DFT results

## BaW4B4 in I-42m, no. 121
r2SCAN results
calculated bandgap: 0.00 eV

## B13C4N13 in Cc, no. 9
HSE06 results
calculated bandgap: 1.82 eV

## delafossite CuScO2 in R-3m
HSEsol results
calculated bandgap: 3.56 eV
observed: optical gap 3.88 eV (3-layer polytype, powder, UV-vis absorption spectra)

## Ga(NO2)3 in R-3c, no. 167
HSE06 results
calculated bandgap: 4.66 eV

## CsScO2 in Pna2_1, no. 33
r2SCAN results
calculated bandgap: 4.43 eV

## BiMg2AlMo6O24 in Pc, no. 7
HSE06 results
calculated bandgap: 3.06 eV

## NaLi2Sr8Cu2Si4Cl5 in P2/m
HSE06 results
calculated bandgap: 0.32 eV

## CaYO(BO3) in Pnma, no. 62
r2SCAN results
calculated bandgap: 4.95 eV

## TaIrGe in P-62m, no. 189
HSE06 results
calculated bandgap: 0.00 eV
observed: TaIrGe (cubic half-Heusler (LiAlSi-type), F-43m): band gap 1.64 eV (ceramic, 300 K, UV-vis diffuse reflectance)

## orthorhombic Y2Mo3O12 in Pbcn, no. 60
r2SCAN results
calculated bandgap: 4.42 eV
observed: Y2Mo3O12 (phase not stated): optical gap 4.1 eV (undoped, sol-gel sample, absorbs water, optical absorption)

## Mg23RuMo8O48 in R3, no. 146
HSE06 results
calculated bandgap: 1.70 eV

## CaZnSiO4 in Pnma
HSEsol results
calculated bandgap: 5.12 eV